Crystal  Symmetry  Case  Theory  Calculated band gap [eV]  measured
hexagonal manganese sulfide (MnS)  P6$_3$/mmc  6 GPa  DFT-PBE  0.00  -
PbZrO3  Amm2  +1.6% biaxial strain in the (010) plane, other dimensions held  HSE06@PBE  3.74  -
YTaO4  P21  +2% biaxial strain in the (001) plane  HSE06@PBE  4.92  unstrained YTaO4 (phase not stated): optical gap = 5.0 eV (luminescence excitation spectrum)
hexagonal rubidium fluoride (RbF)  P6$_3$/mmc  -  B3LYP  6.90  RbF (NaCl structure, Fm-3m): band gap = 10.3 eV
orthorhombic Nb1 Si2 Ta2 Zr1  Amm2  6 GPa  RPBE  0.00  -
tetragonal Ba1 Ca1 O6 Sn2  I-42m  -  r2SCANh  3.16  -
orthorhombic As1 B2 Ga2 N3  Pmm2  -  DFT-PBE  0.00  -
monoclinic Al2 As3 In2 P1  Cm  -  HSE06@PBE  1.59  -
trigonal Al2 Ga1 Sb3  P3m1  -  PBEsol0  1.53  -
orthorhombic B3 N4 Sb1  Imm2  same cell size and shape as AlB$_3$N$_4$  r2SCAN+D3(BJ)  0.00  -
monoclinic In1 N5 Sc3 Y1  Cm  (010)-plane biaxial strain: +2%, cell clamped out of plane  DFT-PBEsol  0.67  -
trigonal Mo2 Nb1  P-3m1  -  revPBE  0.00  -
hexagonal S2 Te2 W1 Zr1  P-6m2  -  DFT (LDA)  0.00  -
PbTi2SiO6  P4mm  on the lattice of PbTi2GeO6  LAK  0.35  -
B4 zinc oxide  -  -  GW (G₀W₀@LDA)  2.30  band gap = 3.44 eV (0 K, direct)
cubic Os1 Zr1  Pm-3m  -  r2SCAN+rVV10  0.00  band gap = 0 eV (a metal, no gap)
hexagonal Co1 Cu1  P-6m2  (10-10)-plane biaxial strain: +2.25%, cell clamped out of plane  LDA (VWN)  0.00  -
cubic SrTiO3  Pm-3m  at 4 GPa  revPBE  1.88  SrTiO3 (Pm-3m) at ambient pressure: band gap = 3.2 eV (powder, photoelectrochemical photocurrent spectrum)
tetragonal K3 Nb1 O9 Ta2  P4/mmm  -  DFT-r2SCAN  2.01  -
CaSn2ZnO4  P4mm  at 2 GPa  MS2  1.38  -
monoclinic Cd2 Pb1 Sn1 Te8 Zn4  Pm  (010) plane strained biaxially by -2.4%  HSE06@PBE  1.39  -
rhombohedral Cl1 K1 P1 Ti1  R3m  uniaxially strained by -4.5% along [0001]  DFT-PBE  0.00  -
tetragonal Cd1 O2 Zn1  P-4m2  -  r2SCAN+rVV10  0.30  -
PbCuO2  P4/mmm  -  DFT-PBE  0.00  -
CuAu-ordered Ga$_2$PAs  -  -  GW (G₀W₀@PBE)  1.69  Ga2PAs (alloy, F-43m): band gap = 2.0 eV (300 K)
monoclinic Li2 Nb1 O6 Ta1  C2  uniaxially strained by -2% along [010]  GLLB-SC  6.41  -
RuSbS  P21/c  -  DFT-HSE06  1.69  -
tetragonal O6 Pb1 Sr1 Ti2  P4/mmm  -  GW (G₀W₀@PBE)  3.10  Pb0.5Sr0.5TiO3 (alloy): optical gap = 3.55 eV (film)
rhombohedral S1 Sb2 Te2  R3m  (0001)-plane biaxial strain: +2.25%, cell clamped out of plane  DFT (LDA)  0.41  -
orthorhombic Pt3 Rb2 S4  Fmmm  same cell size and shape as Rb$_2$Ni$_3$S$_4$  DFT-HSE06  1.63  -
orthorhombic Co2 Ge3 Pt4  Amm2  -  DFT-PBE  0.00  -
tetragonal Ca1 Ga1 O6 Sr1 Ta1  I-4  (001)-plane biaxial strain: +3.6%, cell clamped out of plane  PBE0@PBE  6.59  -